Simulation summary

Task: estimate the HSE06@PBE result for a two-dimensional structure of GeSe (germanium selenide) (uniaxial strain ε$_{yy}$ = +1.6%, y in-plane and ⊥ shortest lattice vector).
Answer: calculated direct band gap 3.121 eV

Task: estimate the PBE result for Ba3Ti2SnO9 (space group P4/mmm) (+1.6% biaxial strain in the (100) plane).
Answer: total energy per atom referenced to zero strain 5.784 meV per atom and average in-plane stress (σ$_{xx}$ + σ$_{yy}$)/2 (tensile > 0) 4.399 GPa

Q: What does PBE+D3(BJ) give for MoReS$_4$ (space group Cm, no. 8)?
A: The enthalpy of formation is -0.71 eV atom⁻¹.

Task: estimate the rVV10 result for tetragonal perovskite lead titanate (remark: doubtful: it includes the strain energy of another functional's geometry).
Answer: enthalpy of formation -2.55 eV atom⁻¹
Experimentally, it has a formation enthalpy of -1195 kJ/mol (298 K).

Q: What does BLYP give for cubic perovskite lead metastannate (at 6 gigapascals)?
A: The atomic volume is 13.9 Å³/atom.
When PbSnO3 (Fd-3m) at ambient pressure is measured, the volume is 15.39 Å³/atom (diffraction).

Q: What does PET-MAD-S 1.6 (machine-learned potential) give for KLaTiNbO6 (space group F-43m) (+1.6% uniaxial strain along [111])?
A: The total energy per atom referenced to zero strain is 1.466 meV per atom and the uniaxial tensile stress (negative in compression) is 2.575 GPa.

Q: What does PET-OMAD-S (machine-learned potential) give for BaSrTi2O6 (space group R3m) (+1.5% biaxial strain in the (0001) plane)?
A: The total energy per atom referenced to zero strain is 5.401 meV per atom and the average in-plane stress (σ$_{xx}$ + σ$_{yy}$)/2 (tensile > 0) is 4.579 GPa.

Task: estimate the vdW-DF result for Hf$_3$Sn$_2$Se$_6$Te$_4$ (space group P3m1, no. 156) (at the lattice parameters of Hf$_3$Ti$_2$Se$_6$Te$_4$).
Answer: N(E) within ~0.4 eV of E$_F$ 0.349 states/eV per atom

Q: What does r²SCAN give for Sc3InN4 (space group C2/m)?
A: The harmonic mean of the directional hole effective masses is 0.666 m₀.

Q: What does r²SCAN give for a sheet of Sb2Se2Te?
A: The calculated direct band gap is 1.130 eV.

Task: estimate the vdW-DF-C09 result for Hf$_2$ZrSnO$_8$ (space group P1, no. 1) (under uniaxial strain of +1.6% in the [001] direction) (remark: doubtful).
Answer: harmonic mean of the directional hole effective masses 2.598 m₀

Q: What does r2SCAN+rVV10 give for Ga4P2AsSb (space group Cm)?
A: The calculated direct band gap is 0.203 eV.

Task: estimate the PBEsol result for Pb3SnTe4 (space group P4/mmm).
Answer: enthalpy of formation -0.35 eV atom⁻¹

Task: estimate the HSE06@PBE result for AlTaO$_4$ (aluminum tantalate) (space group C2/m, no. 12) ((001) biaxial strain, ε = -2%).
Answer: calculated VBM–CBM gap 6.04 eV

Q: What does PBE+D2 give for FeAl (iron monoaluminide) (space group Pm$\bar{3}$m, no. 221)?
A: The N(E) within ~0.2 eV of E$_F$ is 1.064 states/eV per atom, the Fermi-surface average of v$_F$ is 3.234 10⁵ m/s, the electron spin polarization in an energy window around E$_F$ is -74.55 % and the maximum site-projected spin moment is 0.711 μB.
Measurements on it find an ordered moment of 0 μB (for Fe).

Q: What does HSE06@PBE give for CdHg3Cl8 (space group P-42m)?
A: The calculated VBM–CBM gap is 3.10 eV.

Task: estimate the SevenNet-0 (machine-learned potential) result for Co5Cu3 (space group Fmm2) (remark: without LO-TO splitting).
Answer: top zone-centre optical mode 253 1/cm

Q: What does LAK give for La$_2$Mn$_2$I (space group P$\bar{6}$m2, no. 187)?
A: The calculated VBM–CBM gap is 0.00 eV.

Q: What does PBE give for rocksalt indium nitride (remark: without LO-TO splitting)?
A: The top zone-centre optical mode is 244 1/cm.
In the lab, InN (F-43m) shows a highest zone-centre phonon of 457 cm⁻¹ (film, Raman scattering).

Task: estimate the HSE06@PBE result for ordered W$_{0.5}$Mo$_{0.5}$O$_3$ (space group P4/n, no. 85) ((001) biaxial strain, ε = +1%).
Answer: calculated direct band gap 1.867 eV

Task: estimate the PBEsol result for half-Heusler TiPdSn (space group F-43m).
Answer: G$_H$ 52.77 GPa, Hill-averaged Young's modulus 139.9 GPa, C11 188.7 GPa, C12 106.1 GPa and C44 62.16 GPa

Q: What does AM05 give for NiAl (space group R-3m) (started as CuPt type)?
A: The atomic volume is 12.2 Å³/atom.
Measurements on NiAl (Pm-3m) find a volume of 11.96 Å³/atom (diffraction).

Q: What does rigid-ion Morse (force field) give for Mn$_2$ZrTiO$_6$ (space group R3, no. 146) (+1.5% axial strain along [1$\bar{1}$00] at fixed cross-section)?
A: The total energy per atom referenced to zero strain is 2.290 meV per atom and the uniaxial tensile stress (negative in compression) is 4.073 GPa.

Task: estimate the PBEsol result for Ni$_4$CuAl$_5$ (space group P$\bar{6}$m2, no. 187).
Answer: density ρ 5.816 g/cm³, nearest-neighbor distance averaged over all atoms 2.465 Å, lattice constant a 2.729 Å, unit cell dimension c 19.17 Å and average Ni-site bond length (12 nearest neighbors) 2.593 Å